Calculated properties

In experiments on HfB2 (P6/mmm), the volume is 9.90 Å³/atom (diffraction). Within CHGNet 0.3.0 (machine-learned potential), hexagonal HfB2 is found to have a mean atomic volume of 10.0 A^3/atom.
Experiment gives unstrained CaTiSiO5 (C2/c) a volume of 11.49 Å³/atom (diffraction). CaTiSiO5 (C2/c) (+4.5% biaxial strain in the (100) plane) was studied in PBEsol, where its mean atomic volume equals 12.4 A^3/atom.
Ti6GaAlC2 (P4/mmm) was studied in PBEsol, where its theoretical density equals 4.800 g/cc, its mean NN distance equals 2.236 Å, its lattice parameter along the a axis equals 4.133 Å, its cell parameter along the c axis equals 8.263 Å and its ⟨dNN⟩ (Ti site, 2-fold coordination) equals 2.066 Å.
Within PBE+D3(BJ), SbTaS2Se2 (P-6m2) is found to have a lattice parameter along the a axis of 3.488 Å, a cell parameter along the c axis of 12.42 Å, a theoretical density of 6.660 g/cc, a mean NN distance of 2.631 Å, a minimum first-shell distance around S of 2.650 Å and a first-shell S bond distance (max.) of 2.650 Å.
Li3AuBr4 (I4/mmm) was studied in PBE, where its enthalpy of formation equals -1.17 eV atom⁻¹.
Within PBEsol, Ca2TiSnO6 (P4/mmm) (at p = 6 GPa) is found to have a mean atomic volume of 11.8 A^3/atom.
Within LDA, AlB7N8 (Imm2) (remark: doubtful) is found to have an average electron effective mass of 0.70 mₑ.
GaAlN2 (Pm) was studied in PBE (remark: doubtful: it includes the strain energy of another functional's geometry), where its enthalpy of formation equals -0.73 eV atom⁻¹.
HfS2 (Fm-3m) was studied in PBEsol, where its mean atomic volume equals 19.3 A^3/atom.
Experiment gives unstrained MoTe2 (P63/mmc) a volume of 24.96 Å³/atom (diffraction). 1T'-MoTe2 (+3% biaxial strain parallel to (001)) was studied in LDA, where its mean atomic volume equals 25.4 A^3/atom.
Au2In2SeS3 (C2) was studied in PBEsol (remark: without LO-TO splitting), where its top zone-centre optical mode equals 338 1/cm.
Within PBEsol, Sc2Pt8GaSb (R3m) (at p = 12 GPa) is found to have a lattice parameter along the a axis of 5.163 Å, a cell parameter along the c axis of 25.43 Å, a theoretical density of 15.63 g/cc, a mean NN distance of 2.671 Å, a minimum first-shell distance around Sc of 2.873 Å and a first-shell Sc bond distance (max.) of 3.349 Å.
VNbSi2 (Pmmm) (constrained to the ZrNbSi2 lattice) was studied in revPBE, where its near-Fermi-level density of states (DOS, window half-width ≈ 0.2 eV) equals 0.765 states/eV per atom and its mean Fermi velocity ⟨vF⟩ equals 4.640 10⁵ m/s.
Within PBEsol, WCrS6 (P4/mmm) (remark: doubtful: the run may have ended in a false, metastable or unconverged electronic or spin state) is found to have a magnetic moment of 0.00 μ_B/atom.
Within PBE, HfSnO4 (Cmmm) (+2% biaxial strain parallel to (001)) is found to have a lattice parameter along the a axis of 6.984 Å, a b-axis lattice constant of 7.035 Å, a cell parameter along the c axis of 3.186 Å, a theoretical density of 7.664 g/cc, a mean NN distance of 2.095 Å and a minimum first-shell distance around O of 2.087 Å.
Within optB88-vdW, Ti4NbN5 (I4/mmm) (remark: doubtful: it includes the strain energy of another functional's geometry) is found to have an enthalpy of formation of -1.85 eV atom⁻¹.
Within PBE+D3(BJ), NbWMo2Se8 (Pmm2) (+1.5% biaxial strain parallel to (010)) is found to have a lattice parameter along the a axis of 3.364 Å, a b-axis lattice constant of 12.50 Å, a cell parameter along the c axis of 5.830 Å, a theoretical density of 7.452 g/cc, a mean NN distance of 2.546 Å and a minimum first-shell distance around W of 2.542 Å.
Ta4Nb3C7 (R-3m) was studied in PBE, where its lattice parameter along the a axis equals 3.168 Å, its cell parameter along the c axis equals 54.31 Å, its theoretical density equals 11.47 g/cc, its mean NN distance equals 2.233 Å, its minimum first-shell distance around Nb equals 2.239 Å and its first-shell Nb bond distance (max.) equals 2.252 Å.
PbSnPCl (R3m) was studied in PBEsol, where its compression modulus equals 43 GPa.
Within PBEsol, Ba3ZrTi2O9 (Cmm2) (at p = 2.5 GPa) is found to have a calculated band gap of 2.13 eV.
CoNi4Si10 (R-3m) (-0.75% uniaxial strain along [0001]) was studied in LDA, where its near-Fermi-level density of states (DOS, window half-width ≈ 0.4 eV) equals 0.219 states/eV per atom, its strain energy equals 0.537 meV per atom and its σ (uniaxial, tension positive) equals -1.976 GPa.
Within PBEsol, Ca3In2As4 (Pnnm) (-1.5% biaxial strain in the (010) plane) is found to have a mean in-plane stress σ∥ (positive = tensile) of -1.686 GPa.
BaCaTi2O6 (Fm-3m) (constrained to the BaSrTi2O6 lattice) was studied in BLYP, where its calculated smallest direct gap equals 1.852 eV.
MgHfSi2O7 (C2) (+1.2% biaxial strain parallel to (010)) was studied in HSE06@PBE, where its calculated smallest direct gap equals 6.661 eV.
Within PBE, InAuS3 (C2/c) (-1.2% biaxial strain in the (100) plane) is found to have a calculated band gap of 0.54 eV.
As measured, InAs (F-43m) has a volume of 27.79 Å³/atom (diffraction). Within LDA, wurtzite InAs is found to have a mean atomic volume of 27.3 A^3/atom.
Mg2ZnO3 (P-3m1) (+2.4% biaxial strain parallel to (0001)) was studied in HSE06@PBE, where its calculated band gap equals 5.03 eV.
In3AlSb2As2 (C2) was studied in PBEsol, where its enthalpy of formation equals -0.16 eV atom⁻¹.
Within PBE, a sheet of CoCrS2Br2 (-1% biaxial strain in its plane) is found to have a near-Fermi-level density of states (DOS, window half-width ≈ 0.2 eV) of 0.196 states/eV per atom, a spin polarisation of the electronic states near the Fermi level of 44.28 %, a largest local magnetic moment (spin contribution) of 2.645 μ_B, a strain energy of 2.039 meV per atom and a mean in-plane stress (σxx + σyy)/2 (negative in compression) of -1.142 N/m.
In the lab, MgPb2TeO6 (Fm-3m) shows a volume of 12.79 Å³/atom (diffraction). Within r2SCAN, MgPb2TeO6 (Fm-3m) is found to have a mean atomic volume of 12.7 A^3/atom.
Within PBE+U, CaCuOS (Pmmm) is found to have a mean Fermi velocity ⟨vF⟩ of 5.898 10⁵ m/s.
InScO3 (C2/m) (+3% biaxial strain in the (010) plane, other dimensions held) was studied in PBE, where its average electron effective mass equals 0.40 mₑ.